First-principles data

## Pb2Si3C4Ge (R3m), pressurized to 6 GPa
PET-OMat-S (machine-learned potential) results
remark: without LO-TO splitting
highest optical phonon frequency at Γ: 869 cm-1

## cuprite Cu2O
TASK results
calculated bandgap: 0.92 eV
experiment: band gap = 2.1 eV (cuprite)

## In4N3Sb (R3m)
HSEsol results
calculated bandgap: 0.00 eV

## ZnLi3 (I4/mmm), keeping the Pd3Zn lattice
WC results
density of states within about 0.2 eV of the Fermi energy: 0.367 states/eV per atom
mean magnitude of the group velocity on the Fermi surface: 8.509 10⁵ m/s

## SnCd3Te4 (R-3m), keeping the Pb3SnTe4 lattice
DFT (r2SCAN) results
lowest optical-branch frequency at the BZ center (negative for an imaginary mode): -57.32 cm-1

## Pt4Se3S5 (P3m1)
rVV10 results
density of states within about 0.4 eV of the Fermi energy: 0.191 states/eV per atom
Hill shear modulus: 34.04 GPa
Hill-averaged Young's modulus: 84.16 GPa
elastic stiffness coefficient c11: 178.8 GPa
elastic stiffness coefficient c12: 55.52 GPa
elastic stiffness coefficient c13: 32.44 GPa

## LiAu3Y4 (P4/mmm), ε_biax = -1.2% in the (001) plane
vdW-DF-C09 results
density of states within about 0.2 eV of the Fermi energy: 0.687 states/eV per atom
energy difference ΔE with respect to the unstrained lattice: 2.446 meV atom⁻¹
mean in-plane normal stress in the tension-positive convention: -1.378 GPa

## Cr5S4 (I4/m), keeping the V5S4 lattice
r2SCAN+rVV10 results
remark: doubtful
density of states within about 0.2 eV of the Fermi energy: 0.720 states/eV per atom
electron spin polarization in an energy window around EF: 3.72 %
maximum atom-resolved spin moment: 2.635 μB

## Bi2NiLa (P4/nmm)
SevenNet-l3i5 (machine-learned potential) results
lowest optical-branch frequency at the BZ center (negative for an imaginary mode): -43.40 cm-1

## In2YKCl6 (R3)
hybrid DFT (HSE06) results
cell volume per atom: 34.3 A^3/atom

## SnPb3Se4 (C2/m)
PET-OMat-S (machine-learned potential) results
cell volume per atom: 29.5 A^3/atom

## Ta2O5 (Cmmm), +2.4% (010) biaxial strain, out-of-plane dimension fixed
DD-RSH-CAM results
calculated direct band gap: 4.741 eV
experiment: unstrained Ta2O5 (Amm2): band gap = 4.0 eV (powder, diffuse reflectance)

## In4Au2Ni (R-3m)
DFT (r2SCAN) results
formation energy per atom: -0.22 eV/atom

## Ca2BaF6 (Immm)
r2SCAN+rVV10 results
cell volume per atom: 15.3 A^3/atom

## Cd2SiS4 (I-42m), +3% uniaxial strain parallel to [100]
hybrid DFT (HSE06) results
calculated bandgap: 3.11 eV

## MnP-type IrSi
hybrid DFT (HSE06) results
cell volume per atom: 13.9 A^3/atom
experiment: volume = 13.99 Å³/atom (diffraction)

## Ge2ZnS2Te (P3m1)
DFT (r2SCAN) results
remark: doubtful: it relaxed to a cell whose proportions differ from the given one's by over 8%
calculated direct band gap: 0.958 eV

## AlNbO4 (I41md), +2.25% shear strain between [001] and [100]
hybrid DFT (HSE06) results
calculated bandgap: 3.77 eV

## CoMn (Pm-3m), +3.6% (110) biaxial strain, out-of-plane dimension fixed
hybrid DFT (HSE06) results
magnetic moment: 2.90 μB per atom

## AlGa3In3P7 (R3m)
DFT (PBEsol) results
remark: without LO-TO splitting
highest optical phonon frequency at Γ: 440 cm-1

## SnSiGe2 (P-4m2)
GFN1-xTB (tight binding) results
cell volume per atom: 25.2 A^3/atom

## Al3In3PSb5 (P3m1)
MACE-MPA-0 (machine-learned potential) results
Hill shear modulus: 21.21 GPa
Hill-averaged Young's modulus: 55.45 GPa
elastic stiffness coefficient c11: 75.24 GPa
elastic stiffness coefficient c12: 36.64 GPa
elastic stiffness coefficient c13: 27.91 GPa
elastic stiffness coefficient c33: 95.98 GPa

## AgTi3 (Pm-3n), -3% (001) biaxial strain, out-of-plane dimension fixed
EAM (force field) results
lowest optical-branch frequency at the BZ center (negative for an imaginary mode): 70.44 cm-1

## Fe2P-type Pt2Ge
r2SCAN-L results
density of states within about 0.2 eV of the Fermi energy: 0.216 states/eV per atom